With PET-OMat-S (machine-learned potential), we obtain for Mg$_{4}$Zr$_{4}$Pd$_{3}$AuIn$_{4}$ in P$\bar{4}$3m, no. 215 a G$_{VRH}$ of 26.00 GPa, a Hill-averaged Young's modulus of 71.21 GPa, a highest Gamma-point phonon wavenumber of the calculated cell of 245.4 cm⁻¹, an energy of mixing ΔE$_{mix}$ (reference states: MgZrPdIn and MgZrAuIn, both in space group F$\bar{4}$3m) of -3.479 meV per atom, a ν$_{VRH}$ of 0.369 and a longitudinal acoustic velocity (polycrystalline average) of 4.091 km/s.

With HSE, we obtain for CaSn2Ge2O9 in C2 a volume per atom of 14 Å3/atom.

Calculations on the (100) surface of VCr2Mn in I4/mmm (10.0 Å film) with optB86b-vdW yield a WF of 4.9 eV.

With r²SCAN+SOC, we obtain for hafnium on the zirconium site (7-fold site) in Zr$_{5}$Sn$_{4}$ in P6$_{3}$/mcm, no. 193 (1 in every 20 substituted) a density of states N(E) averaged over approximately E$_{F}$ ± 0.4 eV of 0.548 states/eV per atom.

Calculations on MgZn$_{3}$S$_{2}$Se$_{2}$ in P3m1, no. 156 with SG4 yield a theoretical largest energy gap near the Fermi level of 1.357 eV and a theoretical HOMO-LUMO energy gap ΔE$_{HL}$ of 1.357 eV.

With r²SCAN, we obtain for germanium on the boron site (site 1 of 4) in InAlB$_{4}$N$_{6}$ in P3m1, no. 156 (with 8.33% germanium) a cell parameter a of 2.818 Å, a c of 14.51 Å, an average distance from the dopant site to its nearest neighbor of 1.760 Å and a relative variation of the volume per atom of 3.296 %.

Calculations on Mn substituting for Fe in WFeCo2 in P4/mmm (1 in 8) with r²SCAN yield a density of states N(E) averaged over approximately E$_{F}$ ± 0.4 eV of 0.569 states/eV per atom, a near-E$_{F}$ spin polarization of -18.69 %, a net magnetic moment of the simulation cell (spin only) of 16.37 μB and a highest spin moment of any atom of 2.314 μB.

With r²SCAN+SOC, we obtain for aluminum on the indium site in rocksalt InTe (1 in every 16 substituted) (remark: doubtful: it includes the strain energy of another functional's geometry) a substitutional energy of 0.4 eV.

Calculations on MgAl$_{2}$SeS$_{3}$ in Cm, no. 8 with r²SCAN yield a formation energy per atom of -1.3 eV/atom.

With MS-PBEl, we obtain for a (1 0 0) slab of MoP$_{2}$ in Cmc2$_{1}$, no. 36 (4.7 Å thick film) a density of states N(E) averaged over approximately E$_{F}$ ± 0.2 eV of 0.586 states/eV per atom.

With GGA-PBEsol, we obtain for the (001) surface of Nb5C2 in C2/c (13.6 Å film) a density of states N(E) averaged over approximately E$_{F}$ ± 0.2 eV of 0.612 states/eV per atom.

With HSE, we obtain for WO$_{3}$ in Pm$\bar{3}$m, no. 221 a theoretical largest energy gap near the Fermi level of 1.702 eV and a theoretical HOMO-LUMO energy gap ΔE$_{HL}$ of 1.702 eV. In the lab, WO3 (phase not stated) shows a band gap of 2.7 eV (indirect, approximate).

Calculations on a neutral missing tellurium atom (site 5 of 5) in La$_{4}$SbTe$_{7}$ in P$\bar{4}$m2, no. 115 (24 atoms/cell) with rMS-RPBEl yield a density of states N(E) averaged over approximately E$_{F}$ ± 0.4 eV of 0.308 states/eV per atom.

Calculations on the (101) surface of Zr5Te4 in I4/m (14.3 Å film) with PET-OMat-S (machine-learned potential) yield a surface energy of 1.1 J/m².

With r²SCAN, we obtain for fluorine on the oxygen site in rutile VO$_{2}$ (1 in every 16 substituted) (remark: doubtful) a substitutional energy of -1.5 eV.

With r²SCAN+rVV10, we obtain for vanadium on the titanium site in TiSiC$_{2}$ in Pmc2$_{1}$, no. 26 (1 in every 8 substituted) a substitutional energy of 1.3 eV.

With r²SCAN+SOC, we obtain for W$_{3}$B$_{2}$ in P4/mbm, no. 127 (remark: doubtful: it includes the strain energy of another functional's geometry) a formation energy per atom of -0.3 eV/atom.

With rev-vdW-DF2, we obtain for the (100) surface of SrCuGaN in P4/nmm (7.5 Å film) (remark: doubtful) a density of states N(E) averaged over approximately E$_{F}$ ± 0.2 eV of 0.265 states/eV per atom.

Calculations on In$_{2}$Ga$_{2}$Al$_{2}$N$_{3}$AsP$_{2}$ in P1, no. 1 with GGA-PBEsol yield a density of states N(E) averaged over approximately E$_{F}$ ± 0.4 eV of 0.135 states/eV per atom and an energy of mixing ΔE$_{mix}$ (reference states: Ga$_{4}$Al$_{2}$N$_{3}$AsP$_{2}$ and In$_{4}$Al$_{2}$N$_{3}$AsP$_{2}$, both in space group R3) of -48.76 meV per atom.

Calculations on MnCuO$_{2}$ in I4$_{1}$22, no. 98 with r²SCAN yield a volume per atom of 11 Å3/atom. As measured, MnCuO2 (C2/m) has a volume of 11.38 Å³/atom (diffraction).

Calculations on a (1 0 0) slab of YAu$_{2}$Al$_{2}$ in I4/mmm, no. 139 (10.2 Å thick film) with TM yield a WF of 4.3 eV.

Calculations on La$_{2}$Ag$_{2}$SiSn in P3m1, no. 156 with GGA-PBEsol yield a frequency of the lowest Γ-point optical mode (negative values denote imaginary frequencies) of 69.68 cm⁻¹.

Calculations on a (1 1 0) slab of Mn$_{2}$CoAl in P4mm, no. 99 (4.0 Å thick film) with r²SCAN yield a surface energy of 1.7 J/m².

Calculations on a (1 0 0) slab of CoPt$_{3}$ in I4/mmm, no. 139 (7.6 Å thick film) with r²SCAN yield a magnetization M of 0.8 μB/atom.

With r²SCAN, we obtain for S substituting for N (site 1 of 4) in InAl2N2As in Cm (1 in 12) a cell parameter a of 13.19 Å, a cell parameter along the b axis of 3.579 Å, a c of 8.593 Å, an avg. dopant–NN distance (3 neighbors) of 2.405 Å and a relative variation of the volume per atom of 4.293 %.

With r²SCAN, we obtain for FrMnSb in P4/nmm, no. 129 a cell parameter a of 4.777 Å and a c of 9.455 Å.

Calculations on HfPt3S8 in C2/m with MACE-MPA-0+D3(BJ) (machine-learned potential) yield a frequency of the lowest Γ-point optical mode (negative values denote imaginary frequencies) of -50.14 cm⁻¹.

Calculations on the (110) surface of ZrTi4Co in P4/mmm (8.3 Å film) with r²SCAN (remark: doubtful) yield a density of states N(E) averaged over approximately E$_{F}$ ± 0.2 eV of 0.921 states/eV per atom, a near-E$_{F}$ spin polarization of 4.86 % and a highest spin moment of any atom of 1.367 μB.

Calculations on a neutral missing germanium atom in a sheet of Ge$_{6}$SnSe$_{8}$ (30 atoms/cell) with r²SCAN yield an electron affinity χ of 4.8 eV.

Calculations on Hf$_{3}$Mo$_{2}$Pd in Cmmm, no. 65 with r²SCAN+D3(BJ)-ATM yield a density of states N(E) averaged over approximately E$_{F}$ ± 0.4 eV of 0.940 states/eV per atom.

Calculations on the (010) surface plane of monoclinic Cd3SSeTe in Cc (11.3-Å-thick slab) with PET-OMat-S (machine-learned potential) yield a surface energy of 0.2 J/m².

Calculations on Ga substituting for Ti in Ti3Pt in Pm-3n (1 in 24) with HSE yield a substitutional energy of -0.3 eV.